First-principles data

LDA run on Ti5Te4 (space group I4/m), neutral Ti(i), 27-atom host supercell, Te-rich regime (remark: doubtful: it includes the strain energy of another functional's geometry) finished: formation energy = 2.51 eV
r²SCAN run on MgO, (10-10) film, about 12 Å thick finished: calculated band gap = 3.72 eV
optB88-vdW run on (001)-oriented TiMoAl4 surface (space group C2/m), 18.1 Å thick film (remark: doubtful: it includes the strain energy of another functional's geometry) finished: surface energy = 1.69 J/m2
PBEsol run on Ni (nickel), (110) face, 7.3 Å thick film finished: mean distance to the nearest neighbour = 2.363 Å, distance between the film's outermost nuclei = 5.924 Å, shortest distance between two atoms = 2.349 Å
LDA run on NiAs-type NiBi (space group P63/mmc), (10-10) surface, 14.2 Å film (remark: doubtful: the k-mesh, or the interpolation on it, may be too coarse) finished: density of states within about 0.2 eV of the Fermi level = 0.741 states/eV per atom
r²SCAN run on Ge4SnSiN8 (space group Pm) (remark: doubtful: it includes the strain energy of another functional's geometry) finished: energy of mixing from Ge2SiN4 and Ge2SnN4 in the P21/m structure = 50.68 meV/atom
PBEsol run on (10-10)-oriented anti-NiAs-type niobium mononitride surface, 5.2 Å thick film (remark: doubtful: it includes the strain energy of another functional's geometry) finished: surface energy = 2.53 J/m2
PBE run on RbNa2BO3 (space group Pmmn), H(O) (5-fold site), doped with 16.7% hydrogen (remark: doubtful) finished: net spin moment of the cell = 0.100 μB, largest spin moment on one atom = 0.003 μB
PBEsol run on In2Al3B3N8 (space group Pm) finished: volume = 9.6 Å³/atom
SevenNet-0+D3(BJ) (machine-learned potential) run on MoSeTe (space group R3m) finished: formation energy = -0.51 eV/atom
rSCAN run on PbGe2 (space group P-6m2) (remark: doubtful: it includes the strain energy of another functional's geometry) finished: formation energy = 0.23 eV/atom
PET-OMat-S (machine-learned potential) run on CoWP (space group Pnma), (001) surface, 10.0 Å film finished: surface energy = 2.32 J/m2
HSE06 run on CrPS4 (chromium thiophosphate) (space group C2/m) finished: calculated band gap = 2.04 eV [observed: optical gap 1.4 eV (optical absorption edge)]
HSE06 run on ThGeO4 (thorium germanate) (space group I4_1/a), (001) face, 11.5 Å thick film finished: calculated band gap = 5.60 eV
WC run on LaTe3 (lanthanum tritelluride), free-standing 2D crystal finished: work function = 5.34 eV
LDA run on NiCu2, (010)-oriented slab, thickness of about 11 Å, with substitution of the outermost Cu by Ag (remark: doubtful) finished: largest spin moment on one atom = 0.156 μB